{"formula": "SnGeSe2", "sg": "R-3m, rhombohedral", "case": "under uniaxial strain of -0.75% in the [1-100] direction", "xc": "PBE", "unit-cell parameter c [Å]": 20.43, "density [g/cm³]": 5.773, "average nearest-neighbor distance [Å]": 2.891, "distance from tin to the closest atom in its first coordination shell [Å]": 2.998, "longest Sn bond length in the first coordination shell [Å]": 3.002, "mean ε_trans [%]": 0.210}
{"formula": "TaW2SnSe3S5", "sg": "P3m1, trigonal", "xc": "PBE+D3(BJ)", "remark": "doubtful: the k-mesh, or the interpolation on it, may be too coarse", "unit-cell parameter c [Å]": 24.95, "density [g/cm³]": 7.445, "average nearest-neighbor distance [Å]": 2.505}
{"formula": "MgZn5O6", "sg": "P3m1, trigonal", "case": "under biaxial strain of -3% in the (10-10) plane", "xc": "PBEsol", "unit-cell parameter c [Å]": 15.12, "density [g/cm³]": 5.361, "average nearest-neighbor distance [Å]": 1.956, "distance from magnesium to the closest atom in its first coordination shell [Å]": 1.947, "longest Mg bond length in the first coordination shell [Å]": 1.965, "strain perpendicular to the (10-10) plane [%]": 3.428}
{"formula": "sodium indate (NaInO2)", "sg": "R-3m, rhombohedral", "case": "under uniaxial strain of +1% in the [11-20] direction", "xc": "PBEsol", "unit-cell parameter c [Å]": 16.35, "density [g/cm³]": 5.632, "average nearest-neighbor distance [Å]": 2.260, "distance from indium to the closest atom in its first coordination shell [Å]": 2.204, "longest In bond length in the first coordination shell [Å]": 2.218, "mean ε_trans [%]": -0.255, "measured": "unstrained NaInO2 (α-NaFeO2 type, R-3m): c = 16.39 Å (single crystal, X-ray diffraction)"}
{"formula": "HfNbC2", "sg": "P4/mmm, tetragonal", "case": "under biaxial strain of -0.8% in the (100) plane", "xc": "PBE", "unit-cell parameter c [Å]": 4.516, "density [g/cm³]": 10.47, "average nearest-neighbor distance [Å]": 2.258, "distance from carbon to the closest atom in its first coordination shell [Å]": 2.258, "longest C bond length in the first coordination shell [Å]": 2.278, "strain perpendicular to the (100) plane [%]": 0.446}
{"formula": "Ni3Tl2S2", "sg": "R-3m", "case": "-3% biaxial strain in the (10-10) plane", "xc": "PBEsol", "unit-cell parameter c [Å]": 13.29, "density [g/cm³]": 9.535, "average nearest-neighbor distance [Å]": 2.289, "distance from thallium to the closest atom in its first coordination shell [Å]": 2.628, "longest Tl bond length in the first coordination shell [Å]": 2.760, "strain perpendicular to the (10-10) plane [%]": 3.418}
{"formula": "NbRu3O8", "sg": "R-3, rhombohedral", "case": "under uniaxial strain of -2.4% in the [1-100] direction", "xc": "PBE", "unit-cell parameter c [Å]": 8.618, "density [g/cm³]": 7.311, "average nearest-neighbor distance [Å]": 2.004, "distance from niobium to the closest atom in its first coordination shell [Å]": 2.014, "longest Nb bond length in the first coordination shell [Å]": 2.041, "mean ε_trans [%]": 0.777}
{"formula": "NaLiTa2O6", "sg": "R3, rhombohedral", "case": "under uniaxial strain of -3% in the [1-100] direction", "xc": "PBEsol", "unit-cell parameter c [Å]": 13.87, "density [g/cm³]": 7.274, "average nearest-neighbor distance [Å]": 1.972, "distance from oxygen to the closest atom in its first coordination shell [Å]": 1.913, "longest O bond length in the first coordination shell [Å]": 2.255, "mean ε_trans [%]": 0.660}
{"formula": "α-alane (aluminum hydride)", "case": "under uniaxial strain of -1% in the [0001] direction", "xc": "PBE", "unit-cell parameter c [Å]": 11.71, "density [g/cm³]": 1.463, "average nearest-neighbor distance [Å]": 1.720, "distance from aluminum to the closest atom in its first coordination shell [Å]": 1.720, "longest Al bond length in the first coordination shell [Å]": 1.720, "mean ε_trans [%]": 0.290, "measured": "unstrained AlH3 (R-3c): density 1.48 g/cm³; unstrained AlH3 (hexagonal, R-3c): c = 11.81 Å"}
{"formula": "InBN2", "sg": "P-6m2, hexagonal", "xc": "rev-vdW-DF2", "remark": "doubtful", "unit-cell parameter c [Å]": 6.694}
{"formula": "tungsten sulfoselenide (WSeS)", "sg": "P-6m2, hexagonal", "case": "under uniaxial strain of -1.5% in the [11-20] direction", "xc": "PBE+D3(BJ)", "unit-cell parameter c [Å]": 25.00, "density [g/cm³]": 8.861, "average nearest-neighbor distance [Å]": 2.455, "distance from sulfur to the closest atom in its first coordination shell [Å]": 2.405, "longest S bond length in the first coordination shell [Å]": 2.424, "mean ε_trans [%]": 0.244}
{"formula": "CdZnSn2O6", "sg": "R3, rhombohedral", "case": "under biaxial strain of +3% in the (10-10) plane", "xc": "PBEsol", "unit-cell parameter c [Å]": 14.86, "density [g/cm³]": 6.718, "average nearest-neighbor distance [Å]": 2.058, "distance from tin to the closest atom in its first coordination shell [Å]": 2.032, "longest Sn bond length in the first coordination shell [Å]": 2.159, "strain perpendicular to the (10-10) plane [%]": -2.318}
{"formula": "matlockite-type SrFCl", "sg": "P4/nmm, tetragonal", "case": "under uniaxial strain of +3% in the [100] direction", "xc": "PBEsol", "unit-cell parameter c [Å]": 6.815, "density [g/cm³]": 4.022, "average nearest-neighbor distance [Å]": 2.648, "distance from chlorine to the closest atom in its first coordination shell [Å]": 3.022, "longest Cl bond length in the first coordination shell [Å]": 3.534, "mean ε_trans [%]": -0.825, "measured": "unstrained SrFCl (P4/nmm): a = 4.126, c = 6.958 Å"}
{"formula": "Sr2CuCoO6", "sg": "P4/mmm, tetragonal", "case": "under uniaxial strain of -2% in the [100] direction", "xc": "PBEsol", "unit-cell parameter c [Å]": 7.668, "density [g/cm³]": 5.966, "average nearest-neighbor distance [Å]": 2.024, "distance from copper to the closest atom in its first coordination shell [Å]": 1.868, "longest Cu bond length in the first coordination shell [Å]": 1.993, "mean ε_trans [%]": 0.654}
{"formula": "PdNi", "sg": "P-6m2, hexagonal", "case": "under biaxial strain of -0.75% in the (10-10) plane", "xc": "PBE", "unit-cell parameter c [Å]": 4.197, "density [g/cm³]": 10.29, "average nearest-neighbor distance [Å]": 2.613, "distance from nickel to the closest atom in its first coordination shell [Å]": 2.613, "longest Ni bond length in the first coordination shell [Å]": 2.718, "strain perpendicular to the (10-10) plane [%]": 0.853}
{"formula": "Ba2ZnN2", "sg": "I4/mmm, tetragonal", "case": "under biaxial strain of -1% in the (100) plane", "xc": "PBEsol", "unit-cell parameter c [Å]": 12.69, "density [g/cm³]": 5.678, "average nearest-neighbor distance [Å]": 2.116, "distance from barium to the closest atom in its first coordination shell [Å]": 2.565, "longest Ba bond length in the first coordination shell [Å]": 2.917, "strain perpendicular to the (100) plane [%]": 0.812, "measured": "unstrained Ba2ZnN2 (I4/mmm): a = 4.152, c = 13.055 Å (diffraction)"}